DFT results

According to rSCAN, LuRu intermetallic [Pm-3m] has a density of states within about 0.4 eV of the Fermi level of 0.885 states/eV per atom.
According to PBEsol, NiPt3Al4 intermetallic [Im-3m] has a density of states within about 0.4 eV of the Fermi level of 0.373 states/eV per atom, a shear modulus (Hill average) of 43.91 GPa, a Young's modulus (Hill average) of 122.5 GPa, a highest zone-centre vibration of the computed cell of 321.7 cm⁻¹, an energy of mixing from NiAl and PtAl in the Pm-3m structure of 10.00 meV/atom and a Poisson's ratio (Hill average) of 0.395.
According to LDA, Na [Im-3m] (started as bcc) has a density of states within about 0.4 eV of the Fermi level of 0.436 states/eV per atom, a shear modulus (Hill average) of 3.09 GPa, a Young's modulus (Hill average) of 8.33 GPa, an elastic constant C11 of 10.15 GPa, an elastic constant C12 of 8.57 GPa and an elastic constant C44 of 6.96 GPa. In the lab, Na (Im-3m) shows a shear modulus of 2.53 GPa (bcc, 298 K), a Young's modulus of 6.8 GPa (bcc, 298 K), a C11 of 7.39 GPa (bcc, single crystal), a C12 of 6.1 GPa (single crystal, 300 K) and a C44 of 4.2 GPa (bcc).
According to AM05, CaPd2P2 [Fmmm] has a density of states within about 0.4 eV of the Fermi level of 0.365 states/eV per atom.
According to PBEsol, SrPb [P4/mmm] has a density of states within about 0.4 eV of the Fermi level of 0.438 states/eV per atom, a shear modulus (Hill average) of 20.52 GPa, a Young's modulus (Hill average) of 50.97 GPa, a highest zone-centre vibration of the computed cell of 137.7 cm⁻¹, a Poisson's ratio (Hill average) of 0.242 and a longitudinal speed of sound in a polycrystal of 2.834 km/s.
At the LDA level, K [Im-3m] shows a density of states within about 0.4 eV of the Fermi level of 0.738 states/eV per atom.
According to PBE, AlB2-type ZrB2 has a density of states within about 0.4 eV of the Fermi level of 0.096 states/eV per atom.
At the PBEsol level, ScPb3Se4 [Pm-3m] (remark: doubtful) shows a density of states within about 0.4 eV of the Fermi level of 0.501 states/eV per atom.
According to PBE, Ta3V intermetallic [Fm-3m] has a density of states within about 0.4 eV of the Fermi level of 1.452 states/eV per atom and an energy of mixing from V and Ta in the Im-3m structure of 45.41 meV/atom.
At the PBE level, B2 NiAl shows a density of states within about 0.4 eV of the Fermi level of 0.426 states/eV per atom.
According to PBEsol, Mg4RhAu3 intermetallic [Im-3m] has a density of states within about 0.4 eV of the Fermi level of 0.406 states/eV per atom, a highest zone-centre vibration of the computed cell of 285.6 cm⁻¹ and an energy of mixing from MgRh and MgAu in the Pm-3m structure of -8.419 meV/atom.
At the PBEsol level, SrFe2As2 [Fmmm] shows a density of states within about 0.4 eV of the Fermi level of 0.741 states/eV per atom, a shear modulus (Hill average) of 47.75 GPa, a Young's modulus (Hill average) of 120.2 GPa, a Poisson's ratio (Hill average) of 0.259, a longitudinal speed of sound in a polycrystal of 4.684 km/s and a transverse speed of sound in a polycrystal of 2.674 km/s.
According to PBEsol, YLu2B6 [R-3m] has a density of states within about 0.4 eV of the Fermi level of 0.295 states/eV per atom, a shear modulus (Hill average) of 174.7 GPa, a Young's modulus (Hill average) of 397.2 GPa, an energy of mixing from YB2 and LuB2 in the P6/mmm structure of 7.466 meV/atom, a Poisson's ratio (Hill average) of 0.137 and a longitudinal speed of sound in a polycrystal of 7.083 km/s.
At the PBEsol level, LiAg intermetallic [P4/mmm] (superlattice with 3/3 periodicity) (remark: doubtful) shows a density of states within about 0.4 eV of the Fermi level of 0.304 states/eV per atom.
At the PBE level, rock-salt TiC [Fm-3m] shows a density of states within about 0.4 eV of the Fermi level of 0.160 states/eV per atom.
At the SCAN level, aluminum boride (AlB2) [P6/mmm] shows a density of states within about 0.4 eV of the Fermi level of 0.120 states/eV per atom.
According to PBEsol, L12 LaSn3 [Pm-3m] (remark: doubtful) has a density of states within about 0.4 eV of the Fermi level of 0.538 states/eV per atom.
According to WC, alpha-Sn [Fd-3m] has a density of states within about 0.4 eV of the Fermi level of 0.083 states/eV per atom.
According to PBEsol, bcc Nb (remark: doubtful) has a density of states within about 0.4 eV of the Fermi level of 1.351 states/eV per atom.
According to PBE, Ta3Nb intermetallic [Fm-3m] has a density of states within about 0.4 eV of the Fermi level of 1.296 states/eV per atom.
According to vdW-DF-cx, scandium lead sulfide (Sc3PbS4) [Pm-3m] has a density of states within about 0.4 eV of the Fermi level of 0.526 states/eV per atom.
According to PBEsol, hafnium tantalum boride (Hf3TaB8) [P6/mmm] has a density of states within about 0.4 eV of the Fermi level of 0.164 states/eV per atom, a shear modulus (Hill average) of 244.0 GPa, a Young's modulus (Hill average) of 566.5 GPa, an elastic constant C11 of 624.2 GPa, an elastic constant C12 of 85.17 GPa and an elastic constant C13 of 160.2 GPa.
According to PBEsol, titanium niobium carbide (TiNbC2) [P4/mmm] (superlattice with 1/1 periodicity) has a density of states within about 0.4 eV of the Fermi level of 0.313 states/eV per atom, a Drude plasma energy (mean over directions) of 5.932 eV, a Drude plasma energy (in the basal plane) of 5.885 eV, a Drude plasma energy (along c) of 6.025 eV, a resistivity times mean free path, ρλ (mean over directions) of 9.616 10⁻¹⁶ Ω m² and a resistivity times mean free path, ρλ (in the basal plane) of 9.689 10⁻¹⁶ Ω m².
At the PBE level, Zr4C3N [Pm-3m] shows a density of states within about 0.4 eV of the Fermi level of 0.198 states/eV per atom.
According to r2SCAN, B1 HfN has a density of states within about 0.4 eV of the Fermi level of 0.294 states/eV per atom, a Drude plasma energy (mean over directions) of 9.344 eV and a resistivity times mean free path, ρλ (mean over directions) of 6.581 10⁻¹⁶ Ω m². When HfN (Fm-3m) is measured, the plasma energy is 8.01 eV (film, 295 K, Drude-Lorentz fit to published optical spectra).
According to PBEsol, lutetium hafnium boride (LuHf2B6) [R-3m] has a density of states within about 0.4 eV of the Fermi level of 0.160 states/eV per atom, a shear modulus (Hill average) of 239.1 GPa, a Young's modulus (Hill average) of 538.2 GPa, a highest zone-centre vibration of the computed cell of 815.0 cm⁻¹, an energy of mixing from LuB2 and HfB2 in the P6/mmm structure of -10.58 meV/atom and a Poisson's ratio (Hill average) of 0.126.
According to PBEsol, zirconium tantalum carbide (ZrTaC2) [P4/mmm] (remark: doubtful) has a density of states within about 0.4 eV of the Fermi level of 0.286 states/eV per atom and an energy of mixing from ZrC and TaC in the Fm-3m structure of -6.027 meV/atom.
At the LDA level, B2 RuAl [Pm-3m] shows a density of states within about 0.4 eV of the Fermi level of 0.710 states/eV per atom, a Drude plasma energy (mean over directions) of 7.994 eV and a resistivity times mean free path, ρλ (mean over directions) of 5.468 10⁻¹⁶ Ω m².
According to rSCAN, Sc4Cu3Au intermetallic [Im-3m] has a density of states within about 0.4 eV of the Fermi level of 0.712 states/eV per atom.
According to PBEsol, AlB2-type TiB2 [P6/mmm] has a density of states within about 0.4 eV of the Fermi level of 0.130 states/eV per atom, a shear modulus (Hill average) of 269.6 GPa, a Young's modulus (Hill average) of 604.4 GPa, an elastic constant C11 of 676.0 GPa, an elastic constant C12 of 71.71 GPa and an elastic constant C13 of 110.5 GPa. Experimentally, it has a shear modulus of 263 GPa, a Young's modulus of 530 GPa (ceramic, 298 K, approximate, sonic velocity), a C11 of 690 GPa (hexagonal, single crystal, 298 K), a C12 of 48.98 GPa (single crystal, 300 K) and a C13 of 99 GPa (hexagonal).
According to PBEsol, RbNa2 [P-3m1] has a density of states within about 0.4 eV of the Fermi level of 0.604 states/eV per atom, a shear modulus (Hill average) of 1.34 GPa, a Young's modulus (Hill average) of 3.71 GPa, a highest zone-centre vibration of the computed cell of 93.98 cm⁻¹, a Poisson's ratio (Hill average) of 0.382 and a longitudinal speed of sound in a polycrystal of 2.222 km/s.
At the WC level, Sn7Ge [P-43m] shows a density of states within about 0.4 eV of the Fermi level of 0.096 states/eV per atom.